Formula & Space group & System & Theory & Remark & Result & experiment \\
\hline
Ge$_{3}$Pb$_{11}$ & R3m, No. 160 & - & MACE-MPA-0 (machine-learned potential) & - & volume 37.9 Å³ per atom & - \\
Zr$_{3}$GeO$_{8}$ & P-43m, No. 215 & - & GGA-PBEsol & - & shear modulus (Hill average) 96.50 GPa; Young's modulus (Hill average) 254.4 GPa; elastic constant C11 393.9 GPa; elastic constant C12 152.9 GPa; elastic constant C44 83.14 GPa & - \\
ScLa$_{2}$Y & P4/mmm, No. 123 & - & r²SCAN & without LO-TO splitting & top optical phonon 157 cm⁻¹ & - \\
NbAgCo$_{4}$ & F-43m, No. 216 & - & BEEF-vdW & doubtful & volume 13.0 Å³ per atom & - \\
L21 HfNi$_{2}$Ga & - & - & r²SCAN & - & volume 13.7 Å³ per atom & volume 13.81 Å³/atom (diffraction) \\
NaCaBi & F-43m & - & PET-OMat-S (machine-learned potential) & - & energy of formation -0.64 eV per atom & - \\
LaRhZnGe2 & I-4m2 & - & HSE & - & calculated band gap 0.00 eV & - \\
Co4CuAgAl2 & Cmmm & +4.5% biaxial strain in the (001) plane, other dimensions held & EAM (force field) & - & lowest optical phonon at the zone centre (negative if imaginary) 53.94 cm⁻¹ & - \\
Mo$_{10}$AlSn & C2/m, No. 12 & - & r²SCAN & - & energy of formation 0.08 eV per atom & - \\
AlSCl & P3m1, No. 156 & +1.5% uniaxial strain parallel to [1-100] & LDA & - & volume 22.1 Å³ per atom & - \\
InSe & C2/m, No. 12 & ε$_{biax}$ = -1.5% in the (100) plane & DSH & - & calculated band gap 2.21 eV & unstrained InSe (R3m): band gap 1.35 eV (at an unstated temperature, from exciton peaks in transmission) \\
wolframite-type ScNbO$_{4}$ & P2/c, No. 13 & ε$_{biax}$ = +2% in the (001) plane & HSE & - & calculated smallest direct gap 5.145 eV & unstrained ScNbO4 (monoclinic wolframite-type, P2/c): band gap 4.8 eV (powder, UV-vis diffuse reflectance) \\
Ti$_{2}$ZnGe$_{3}$ & Amm2, No. 38 & - & GGA-PBEsol & - & energy of formation -0.48 eV per atom & - \\
Pt$_{2}$Cu & I4/mmm, No. 139 & - & TM & - & density of states within about 0.2 eV of the Fermi level 1.214 states/eV per atom; mean Fermi velocity 3.519 10⁵ m/s & - \\
In$_{2}$GaAs$_{2}$Sb & P3m1, No. 156 & +0.8% uniaxial strain parallel to [0001] & PET-MAD-S 1.6 (machine-learned potential) & - & volume 28.8 Å³ per atom & - \\
La2AgIn3 & P3m1 & at 1.5 GPa & GGA-PBEsol & - & volume 26.0 Å³ per atom & - \\
SrCaCd & P4/nmm, No. 129 & - & PET-MAD-S 1.6 (machine-learned potential) & - & shear modulus (Hill average) 8.23 GPa; Young's modulus (Hill average) 21.87 GPa; elastic constant C11 24.40 GPa; elastic constant C12 21.05 GPa; elastic constant C13 16.07 GPa; elastic constant C33 37.34 GPa & - \\
ZrNbMn$_{2}$ & P4/mmm, No. 123 & - & rev-vdW-DF2 & - & volume 15.0 Å³ per atom & - \\
HfRuIrAl & F-43m & +2% uniaxial strain along [111], other dimensions held & vdW-DF2 & without LO-TO splitting & top optical phonon 237 cm⁻¹ & - \\
RbTlHfF6 & P312 & - & vdW-DF3-opt2 & - & bulk modulus 20 GPa & - \\
Al$_{2}$Ga$_{2}$N$_{3}$P & Cm, No. 8 & - & SCAN+rVV10 & - & mean electron mass 0.22 electron masses & - \\
In3SbSe2 & I4/mmm & +0.8% uniaxial strain along [110] & MACE-MPA-0 (machine-learned potential) & without LO-TO splitting & top optical phonon 128 cm⁻¹ & - \\
alpha-B & - & +0.75% uniaxial strain parallel to [11-20] & rMS-RPBEl & - & volume 7.4 Å³ per atom & unstrained B (R-3m): volume 7.32 Å³/atom (diffraction) \\
Sr$_{2}$SnO$_{4}$ & Cmce, No. 64 & - & GGA-PBEsol & - & volume 14.8 Å³ per atom & - \\
ZnSe & - & - & MACE-MPA-0 (machine-learned potential) & - & volume 23.7 Å³ per atom & volume 22.55 Å³/atom (diffraction) \\
BeTe & F-43m, No. 216 & - & r²SCAN & - & bulk modulus 60 GPa & bulk modulus 66.8 GPa \\
Ba1 N2 Ti1 & No. 122 & - & optB88-vdW & - & calculated band gap 1.86 eV & - \\
ScZrIn & I4mm & - & HSE & - & elastic Debye temperature 312.6 K & - \\
LaCuPdIn & R3m, No. 160 & lattice parameters set to LaPtPdIn values & r²SCAN & - & resistivity times mean free path, ρλ (in the basal plane) 9.928 10⁻¹⁶ Ω m²; resistivity times mean free path, ρλ (along c) 21.98 10⁻¹⁶ Ω m² & - \\
C15 TaV2 & Fd-3m & - & rMS-RPBEl & - & volume 14.9 Å³ per atom & volume 15.29 Å³/atom (diffraction) \\
ScGaAlN3 & P3m1 & +1.5% biaxial strain in the (0001) plane & TM & - & energy relative to the unstrained cell 6.818 meV/atom; mean in-plane stress, positive in tension 7.809 GPa & - \\
Mg$_{2}$Zn$_{2}$S$_{3}$Se & Pm, No. 6 & +1.6% uniaxial strain parallel to [010] & r2SCAN0 & - & calculated band gap 4.45 eV & - \\